Simulation summary

monoclinic SbTeCl [C2/m], on the lattice of SbSeCl; LDA; theoretical energy gap 0.00 eV
rhombohedral SnPb3S4 [R-3m]; r2SCAN+SOC (remark: doubtful: the gap is so narrow that the bands may be crossed or inverted); theoretical energy gap 0.10 eV
RbAsS2 [Cc], +2% biaxial strain in the (010) plane, other dimensions held; HSE06; theoretical energy gap 2.83 eV
La3PAs2 [Immm]; LDA; theoretical energy gap 0.00 eV
orthorhombic Ag2CsI3 [Immm]; r2SCAN+D3(BJ)-ATM+SOC; theoretical energy gap 2.15 eV
cubic ZrCaO3 [Pm-3m], on the lattice of CaGeO3; optB88-vdW; theoretical energy gap 3.23 eV
1T-TiSe2; HSE06; theoretical energy gap 0.00 eV [experimental value: band gap 0.08 eV (1T, normal (undistorted) phase, single crystal, ARPES)]
Hf3MnP4 [P3m1]; HSE06; theoretical energy gap 0.00 eV
Cd5Se4Te [R3m]; r2SCAN-L; theoretical energy gap 0.33 eV [experimental value: CdSe0.8Te0.2 (alloy, P63mc): band gap 1.56 eV (film, optical absorption)]
cubic KCsGeCl6 [F-43m]; HSE06; theoretical energy gap 3.62 eV
tetragonal SnSc2ZnN4 [I-4]; r2SCAN+D3(BJ); theoretical energy gap 2.59 eV
trigonal MnTiTe4 [P-3m1], at 1.5 GPa; HISS; theoretical energy gap 0.00 eV
B33 TiNi [Cmcm], -1% biaxial strain in the (001) plane; r2SCAN; theoretical energy gap 0.00 eV [experimental value: unstrained TiNi (phase not stated): band gap 0 eV (metallic, no gap)]
orthorhombic PdCaO3 [Cmcm]; DD-r2SCANH; theoretical energy gap 2.03 eV
monoclinic TlK2CsCl4 [P2/m], +0.8% biaxial strain in the (001) plane; OFR2; theoretical energy gap 4.09 eV
tetragonal HfSrN2 [P4/nmm]; GW (G0W0 from PBE); theoretical energy gap 2.47 eV